Simulation summary

r²SCAN+rVV10 gives orthorhombic IrCuAl<sub>2</sub> (space group #67) a volume of 13.2 Å³/atom.
GFN1-xTB (tight binding) predicts that triclinic Ag<sub>2</sub>ZnBr<sub>2</sub>I<sub>2</sub> (space group #1) has a volume of 33.8 Å³/atom.
PBEsol predicts that orthorhombic Mg<sub>5</sub>Ag<sub>3</sub> (space group #65) has a volume of 18.5 Å³/atom.
HSE06 predicts that tetragonal WIr<sub>2</sub>Co (space group #139) has a volume of 13.9 Å³/atom.
PBEsol predicts that rhombohedral LiAg<sub>2</sub>PCl<sub>6</sub> (space group #146) has a volume of 32.2 Å³/atom.
PBEsol predicts that orthorhombic Sc<sub>7</sub>AlN<sub>8</sub> (space group #44) (at 8 GPa) has a volume of 12.3 Å³/atom.
EAM (force field) gives orthorhombic Ti<sub>2</sub>W<sub>10</sub>Al<sub>3</sub>Cu (space group #42) (+4.5% biaxial strain in the (001) plane) a volume of 17.7 Å³/atom.
r2SCAN gives tetragonal SrTeSe<sub>2</sub> (space group #99) a volume of 29.4 Å³/atom.
GFN1-xTB (tight binding) predicts that TiRh7 (space group Fm-3m) (+1% biaxial strain in the (110) plane) has a volume of 14.4 Å³/atom.
r²SCAN+D3(BJ) predicts that orthorhombic hydrogen phosphide (PH<sub>3</sub>) (space group #40) has a volume of 13.6 Å³/atom.
LDA gives monoclinic HfZrI<sub>4</sub>Cl<sub>2</sub> (space group #5) (+1% biaxial strain in the (001) plane) a volume of 32.8 Å³/atom.
r2SCAN predicts that trigonal TaNb<sub>6</sub>WC<sub>4</sub> (space group #156) has a volume of 13.9 Å³/atom.
PBEsol predicts that Ta2W2Ru (space group I4/mmm) has a volume of 16.0 Å³/atom.
PBEsol gives trigonal YSc<sub>2</sub>S<sub>3</sub> (space group #164) a volume of 18.2 Å³/atom.
PET-OMat-S (machine-learned potential) gives cubic uranium diantimonide (USb<sub>2</sub>) (space group #205) a volume of 34.3 Å³/atom. In experiments on USb2 (P4/nmm), the volume is 26.59 Å³/atom (diffraction).
PBEsol gives tetragonal SrPtCuGa<sub>2</sub> (space group #129) (+0.5% biaxial strain in the (001) plane) a volume of 19.0 Å³/atom.